First-principles data

rhombohedral ordered Cd₀.₄Zn₀.₆S₀.₄Te₀.₆ in #160, (0001) biaxial strain, ε∥ = +2.4%, ε⊥ = 0 by N12 -> calculated Eg (direct) 0.333 eV
monoclinic CaCd₂Ga₂N₄ in #8 by GW (G0W0 from r2SCAN) -> calculated Eg (direct) 0.926 eV
monoclinic CdN₆ in #5, [100] axis strained uniaxially by +2.4% by hybrid DFT (HSE06) -> calculated Eg (direct) 3.621 eV
AlBN2 in Pc by evGW@r2SCAN -> calculated Eg (direct) 5.173 eV
Sr3Sc2O5Te in P4/mmm by DFT (LDA) -> calculated Eg (direct) 2.409 eV
Be2Hg2ZnS5 in I-4m2, -3.6% uniaxial strain along [110], other dimensions held by DD-PBE0 -> calculated Eg (direct) 2.055 eV
PbSnSSe in R3m, +2.4% biaxial strain in the (0001) plane, other dimensions held by hybrid DFT (HSE06) (remark: doubtful: the cells may differ in a second way, such as a distortion that only some of them made, so their differences needn't come from the stated change) -> calculated Eg (direct) 0.656 eV
MgZnS2 in R-3m by DD-PBE0 -> calculated Eg (direct) 3.733 eV
rhombohedral SrTl₂O₂ in #166 by HSE06+D3(BJ) -> calculated Eg (direct) 2.598 eV
trigonal ordered MgSe₀.₅Te₀.₅ in #156, biaxial ε∥ = -0.5%, (0001) plane by GW (G0W0 from PBEsol) -> calculated Eg (direct) 3.014 eV
trigonal ordered In₀.₂₅Ga₀.₇₅P₀.₇₅As₀.₂₅ in #156 by SCAN+rVV10 -> calculated Eg (direct) 0.985 eV
tetragonal ordered Cd₀.₂₅Zn₀.₇₅O in #115, [001] axis strained uniaxially by -0.5% by r2SCANh -> calculated Eg (direct) 1.503 eV [experiment: Cd0.25Zn0.75O (alloy, P63mc): band gap = 2.46 eV (film, near-band-edge luminescence)]
triclinic KBiIn₂I₅Cl in #1 by TASK -> calculated Eg (direct) 3.207 eV
orthorhombic ordered In₀.₂Al₀.₈As₀.₆Sb₀.₄ in #44 by hybrid DFT (HSE06) -> calculated Eg (direct) 1.545 eV
cubic CaPdF₆ in #225 by hybrid DFT (HSE06) -> calculated Eg (direct) 4.340 eV
MgCdZn2S4 in Cm, +0.8% biaxial strain in the (001) plane by DFT (r2SCAN) -> calculated Eg (direct) 2.467 eV